## zircon-type LuPO4 [I41/amd]
vdW-DF2 results
atomic volume: 12.2 Å3/atom
experimental value: volume 11.45 Å³/atom (diffraction)

## Ba2YInSe5 [Cmc2_1]
LAK results
atomic volume: 31.7 Å3/atom
experimental value: volume 29.37 Å³/atom (153 K, diffraction)

## CsCl-type PdAl
PET-MAD (a learned potential that was trained on r2SCAN), at its own relaxed structure and not DFT's results
atomic volume: 14.2 Å3/atom

## LuAg2 [I4/mmm]
HSE06+D3 results
atomic volume: 19.3 Å3/atom

## Cs2AgF4 [Cmce]
optB88-vdW results
atomic volume: 21.1 Å3/atom
experimental value: Cs2AgF4 (I4/mmm): volume 21.27 Å³/atom (diffraction)

## cubic La2O3
DFT (r2SCAN) results
atomic volume: 18.4 Å3/atom
experimental value: volume 18.62 Å³/atom (diffraction)

## half-Heusler TiPtSn [F-43m]
hybrid DFT (HSE06) results
atomic volume: 19.5 Å3/atom
experimental value: volume 19.48 Å³/atom (diffraction)

## L12 TmPt3
DFT (PBE) results
atomic volume: 17.1 Å3/atom
experimental value: volume 16.48 Å³/atom (diffraction)

## KPb2Cl5 [P21/c]
revPBE results
atomic volume: 36.3 Å3/atom
experimental value: volume 27.44 Å³/atom (diffraction)

## LiN3 [C2/m]
revPBE+D3 results
atomic volume: 10.9 Å3/atom

## zinc-blende GaP [F-43m]
DFT (PBEsol) results
atomic volume: 20.1 Å3/atom
experimental value: volume 20.24 Å³/atom (diffraction)

## B2 RuAl [Pm-3m]
DFT (r2SCAN) results
atomic volume: 13.3 Å3/atom
experimental value: volume 13.39 Å³/atom (diffraction)

## ZrCl4 [P2/c]
revPBE results
remark: it relaxed far from the starting structure
atomic volume: 48.9 Å3/atom
experimental value: volume 27.82 Å³/atom (diffraction)

## ZnS2 [Pa-3]
DFT (r2SCAN) results
atomic volume: 17.6 Å3/atom

## magnesite (MgCO3) [R-3c]
SCAN results
atomic volume: 9.2 Å3/atom
experimental value: volume 9.29 Å³/atom (diffraction)

## L21 Ni2HfSn
optB88-vdW results
atomic volume: 15.4 Å3/atom
experimental value: volume 15.19 Å³/atom (diffraction)

## KZn4(BO3)3 [P2/c]
BLYP results
atomic volume: 13.7 Å3/atom
experimental value: volume 12.70 Å³/atom (diffraction)

## cubic CoSe2 [Pa-3]
vdW-DF2 results
atomic volume: 19.3 Å3/atom
experimental value: volume 16.76 Å³/atom (diffraction)

## RbAg2SbS4 [P3221]
B3LYP results
atomic volume: 29.1 Å3/atom
experimental value: volume 26.49 Å³/atom (diffraction)

## tetragonal PbTiO3 [P4mm]
rVV10 results
atomic volume: 13.6 Å3/atom
experimental value: volume 12.62 Å³/atom (298 K, diffraction)

## HoAu2 [I4/mmm]
PET-OMat (a learned potential that was trained on PBE), at its own relaxed structure and not DFT's results
atomic volume: 20.9 Å3/atom
experimental value: volume 20.15 Å³/atom (diffraction)

## MoI2 [Cmce]
SCAN results
atomic volume: 37.3 Å3/atom
experimental value: volume 34.64 Å³/atom (diffraction)

## berthierite (FeSb2S4) [Pnma]
optB86b-vdW results
atomic volume: 19.6 Å3/atom
experimental value: volume 21.65 Å³/atom (diffraction)

## mullite-type PbAlO(BO3)
revPBE results
atomic volume: 12.5 Å3/atom
experimental value: volume 11.33 Å³/atom (diffraction)

## δ-Y2S3 [P21/m]
HSE06+D3 results
atomic volume: 22.8 Å3/atom
experimental value: volume 23.57 Å³/atom (293 K, diffraction)

## C54-TiSi2
DFT (r2SCAN) results
atomic volume: 14.0 Å3/atom
experimental value: volume 14.14 Å³/atom (diffraction)

## NaGe3P3 [Pmc2_1]
optB88-vdW results
atomic volume: 22.9 Å3/atom
experimental value: volume 22.51 Å³/atom (93 K, diffraction)

## LiOH [P4/nmm]
r2SCAN0 results
atomic volume: 8.7 Å3/atom
experimental value: volume 9.08 Å³/atom (diffraction)

## AuCu3-type TmIn3
revPBE+D3 results
atomic volume: 23.4 Å3/atom
experimental value: volume 23.53 Å³/atom (diffraction)

## BaPd(IO3)4 [P1]
SCAN results
atomic volume: 16.6 Å3/atom
experimental value: volume 16.60 Å³/atom (293 K, diffraction)

## almandine garnet Fe3Al2Si3O12
DFT (r2SCAN) results
atomic volume: 9.5 Å3/atom
experimental value: volume 9.51 Å³/atom (diffraction)

## Cs [Im-3m]
PBE+D3 results
atomic volume: 109.8 Å3/atom
experimental value: volume 111.66 Å³/atom (78 K, diffraction)